Computed values

Q: What does PBE give for ordered TiSi0.5Ge0.5 (space group Pmmm, #47) (+3% (001) biaxial strain, out-of-plane dimension fixed)?
A: The near-Fermi-level density of states (DOS, window half-width ≈ 0.2 eV) is 0.626 states/eV per atom and the ⟨σ_∥⟩ (tension positive) is 8.466 GPa.

When Fe4N (Pm-3m) is measured, the ordered moment is 2.01 μB (γ', for Fe, Fe(II) face-centre site, neutron or hyperfine field).
Q: What does PBEsol give for gamma′-Fe4N (space group Pm-3m)?
A: The near-Fermi-level density of states (DOS, window half-width ≈ 0.2 eV) is 1.275 states/eV per atom, the spin polarization around the Fermi energy is -34.56 % and the highest spin magnetic moment among all atomic sites is 2.914 Bohr magnetons.

Q: What does LDA give for Mo4TaTiW2 (space group P4/mmm, #123) ((001) plane strained biaxially by +1.5%)?
A: The near-Fermi-level density of states (DOS, window half-width ≈ 0.2 eV) is 0.568 states/eV per atom, the energy relative to the unstrained structure is 10.68 meV per atom and the ⟨σ_∥⟩ (tension positive) is 7.612 GPa.

Q: What does r2SCAN give for a sheet of Se2Te2TiZr (remark: doubtful)?
A: The near-Fermi-level density of states (DOS, window half-width ≈ 0.2 eV) is 0.242 states/eV per atom.

Q: What does revPBE give for MoFe2Al (space group Fm-3m)?
A: The near-Fermi-level density of states (DOS, window half-width ≈ 0.2 eV) is 0.917 states/eV per atom, the ⟨v_F⟩ is 1.759 10⁵ m/s, the spin polarization around the Fermi energy is 85.23 % and the highest spin magnetic moment among all atomic sites is 0.499 Bohr magnetons.

Q: What does r2SCAN give for Ga3Ni5 (space group Cmmm, #65)?
A: The near-Fermi-level density of states (DOS, window half-width ≈ 0.2 eV) is 0.456 states/eV per atom.

Task: estimate the vdW-DF result for orthorhombic nickel monogermanide (space group Pnma, #62) ((001) plane strained biaxially by +1.5%).
Answer: near-Fermi-level density of states (DOS, window half-width ≈ 0.2 eV) 0.314 states/eV per atom

Task: estimate the GFN1-xTB (tight binding) result for a sheet of NbS2 (+6% biaxial strain in its plane).
Answer: near-Fermi-level density of states (DOS, window half-width ≈ 0.2 eV) 1.594 states/eV per atom, energy relative to the unstrained structure 54.06 meV per atom and mean in-plane stress (σ_xx + σ_yy)/2 (negative in compression) 4.128 N/m

Q: What does LAK give for ordered NiSi0.25Ge0.75 (space group Pm, #6)?
A: The near-Fermi-level density of states (DOS, window half-width ≈ 0.2 eV) is 0.263 states/eV per atom.

Q: What does PBE+D3(BJ) give for iron diselenide (space group P-3m1, #164) (remark: not the ground state)?
A: The near-Fermi-level density of states (DOS, window half-width ≈ 0.2 eV) is 0.993 states/eV per atom, the ⟨v_F⟩ is 1.954 10⁵ m/s, the spin polarization around the Fermi energy is -59.11 %, the highest spin magnetic moment among all atomic sites is 1.405 Bohr magnetons and the energy relative to the Pnnm phase is 174.5 meV per atom.

In the lab, BaMnSb2 (I4/mmm) shows an ordered moment of 3.95 μB (for Mn, at 4 K, by neutron diffraction, on a single crystal).
Task: estimate the vdW-DF-cx result for BaMnSb2 (space group I4/mmm, #139) (strained +5.4% in shear between [110] and [001]) (remark: not the ground state).
Answer: near-Fermi-level density of states (DOS, window half-width ≈ 0.2 eV) 0.782 states/eV per atom, spin polarization around the Fermi energy -15.09 % and highest spin magnetic moment among all atomic sites 3.868 Bohr magnetons

Q: What does PBEsol give for N5Nb2Ti2Zr (space group R3m, #160) (remark: doubtful: the k-mesh, or the interpolation on it, may be too coarse)?
A: The near-Fermi-level density of states (DOS, window half-width ≈ 0.2 eV) is 0.431 states/eV per atom.

Task: estimate the revPBE result for Rh (space group Fm-3m).
Answer: near-Fermi-level density of states (DOS, window half-width ≈ 0.2 eV) 1.421 states/eV per atom and ⟨v_F⟩ 5.707 10⁵ m/s

Q: What does PBEsol give for L12 AlZr3?
A: The near-Fermi-level density of states (DOS, window half-width ≈ 0.2 eV) is 0.727 states/eV per atom.

Task: estimate the PBE+rVV10L result for Fe6PtNi (space group P4/mmm).
Answer: near-Fermi-level density of states (DOS, window half-width ≈ 0.2 eV) 0.920 states/eV per atom, spin polarization around the Fermi energy -62.03 % and highest spin magnetic moment among all atomic sites 2.774 Bohr magnetons

Q: What does LAK give for LiMn2NaS4 (space group Pm, #6)?
A: The near-Fermi-level density of states (DOS, window half-width ≈ 0.2 eV) is 0.530 states/eV per atom, the spin polarization around the Fermi energy is 100 % and the highest spin magnetic moment among all atomic sites is 4.021 Bohr magnetons.